DFT results

palladium nickel silicide (PdNiSi2) (#11) was studied in PET-OMat-S (machine-learned potential), where its bulk elastic modulus equals 152 GPa.
Within r²SCAN, a sheet of SnTaVS6 (P312) (1 layer) is found to have a magnetization M of 0.2 μB per atom.
lanthanum bismuth aluminum oxide (La2BiAlO6) (#148) was studied in GGA-PBE, where its C33 equals 188.9 GPa, its C44 equals 32.16 GPa, its Poisson's ratio (Hill) equals 0.337, its longitudinal acoustic velocity (polycrystalline average) equals 4.983 km s⁻¹, its aggregate shear-wave velocity VS equals 2.471 km s⁻¹ and its Debye temperature ΘD from the average sound velocity equals 341.4 K.
Within optB88-vdW, the (010) facet of lanthanum yttrium scandium oxide (La2YScO6) (#8) (5.6 Å thin film) is found to have an ionisation energy of 3.9 eV.
The (100) facet of tantalum tungsten carbide (Ta4WC5) (#87) (3.5 Å thin film) was studied in GGA-PBE, where its workfunction equals 4.1 eV.
cerium ruthenium silicide (CeRu2Si2) (#139) was studied in GGA-PBEsol, where its ΔHf equals -0.9 eV per atom.
Within rev-vdW-DF2, a sheet of FeNi2Br6 (C2/m) (2 layers) is found to have a maximum atom-resolved spin moment of 3.493 μ_B.
Substitutional Mn in Au (gold) (#229) (1 in every 32 substituted) was studied in GGA-PBEsol, where its substitutional energy equals 2.0 eV.
ordered Mg0.5Cd0.5Te (#160) (-2% biaxial epitaxial strain on (0001), i.e. {111} referred to the cubic parent cell) was studied in GGA-PBE, where its calculated widest DOS gap near the Fermi level EF equals 1.231 eV and its calculated electronic gap between occupied and empty levels equals 1.231 eV.
Within PBE+D3(BJ), a substitutional Sb impurity at the Te site in moncheite (platinum ditelluride) (with 16.7% antimony) is found to have an average DOS within approximately ±0.4 eV of the Fermi level of 0.307 states/eV per atom.
A freestanding sheet of rhombohedral bismuth triiodide (layer count 1) was studied in HSE06@PBE (remark: doubtful: the k-points may have missed a band edge, or a crossing of bands), where its calculated minimum direct band gap equals 3.512 eV. As measured, bulk BiI3 (R-3) has a smallest direct gap of 1.96 eV (single crystal, spectroscopic ellipsometry).
Within GGA-PBE, the (110) facet of SrCO3 (strontium carbonate) (#62) (11.2 Å thin film) is found to have a calculated energy band gap of 3.5 eV.